crystal; symmetry; case; functional; remark; calculated band gap [eV]; experiment
MnHfSi; No. 194; same cell size and shape as BeHfSi; PBEsol; -; 0.00; -
alpha-FeSO4; No. 63; +2.4% strain along [100], no Poisson relaxation; HSE03; -; 3.51; -
CoRu2Ni; No. 187; -; WC; -; 0.00; -
Mo2Se3Te; P3m1; -0.75% uniaxial strain along [0001]; PBE+D3(BJ); -; 0.52; Mo2Se3Te (alloy, P63/mmc): optical gap = 1.42 eV (1 layer, photoluminescence peak)
AlBiO4; P-421m; -; BLYP; -; 0.49; -
ordered W0.5Mo0.5S1.25Se0.75; No. 156; +3% biaxial strain parallel to (0001); PBE+D3(BJ); -; 0.00; -
Ba2Ru2N3F3; No. 42; -; LDA; -; 0.00; -
TiSe; No. 194; (0001) in-plane biaxial strain of +2.4%, no out-of-plane cell relaxation; WC; -; 0.00; -
Cu3Au-type Pt3In; -; -; LAK; -; 0.00; band gap = 0 eV (Cu3Au type, a metal, no gap)
Ti2Mo2SeTe7; P3m1; -; PBE; -; 0.00; -
InGaO3; R32; -; WC; -; 1.65; InGaO3 (β-Ga2O3 type, C2/m): band gap = 3.3 eV (approximate)
CaFCl; No. 129; +1.5% biaxial strain parallel to (001); r²SCAN+D3(BJ); -; 6.29; -
YAl3N4; No. 47; -; PBEsol; -; 1.55; -
HfSi5N8; No. 6; -; vdW-DF-C09; -; 2.86; -
ordered Ga0.5Al0.5As; No. 8; -; HSE06@PBE; -; 1.67; -
C; Fd-3m; +1.5% uniaxial strain along [001]; PBEsol0; -; 6.21; unstrained C (diamond, Fd-3m): band gap = 5.5 eV (bulk)
AuCu9In2; No. 65; 6 GPa; r2SCAN; -; 0.00; -
ordered Mg0.5Cd0.5Se0.25Te0.75; No. 47; -; r2SCAN; -; 0.00; -
Fe3Ag3Se4; No. 8; -; PBE; -; 0.00; -
B-Nb2O5; C2/c; -1.5% uniaxial strain along [100]; PBEsol; -; 2.70; unstrained Nb2O5 (phase not stated): band gap = 3.4 eV (approximate)
BiTeI; -; two-dimensional (2D) nanosheet, -0.75% in-plane biaxial strain; HSE06@PBE; -; 2.11; -
RbCdF3; No. 221; same cell size and shape as RbZnF3; GW (G0W0 from PBE); -; 6.54; -
TaNb2CN2; No. 44; +3% biaxial strain parallel to (001); r2SCAN; -; 0.00; -
Mn2PdZn; No. 123; -; LDA (VWN); not the ground state; 0.00; -
Au2In6Sn; No. 164; -1.2% biaxial strain parallel to (0001); r2SCAN; -; 0.00; -
GaP; P63/mmc; -; PBE+D3(BJ); -; 0.00; GaP (F-43m): band gap = 2.2 eV (surface-barrier photoresponse)
ordered Ta0.5Nb0.5Fe2In; No. 166; +1.2% biaxial strain parallel to (0001); PBE; -; 0.00; -
AgBiS2; No. 156; -; HSE06@PBE; -; 2.16; AgBiS2 (alloy, Fm-3m): band gap = 0.79 eV (photothermal deflection spectroscopy)
alpha-MoSi2; No. 139; +2.4% strain along [001], no Poisson relaxation; PBEsol; -; 0.00; -
MgSiP2; No. 156; same cell size and shape as MgSiAs2; HSE06; -; 0.00; unstrained MgSiP2 (chalcopyrite, I-42d): band gap = 2.34 eV (UV-vis-NIR transmittance)
ordered Sn0.25Si0.75O2; No. 160; -; HSE06; -; 5.06; -
MnNiSe2; No. 166; -; PBEsol; doubtful; 0.00; -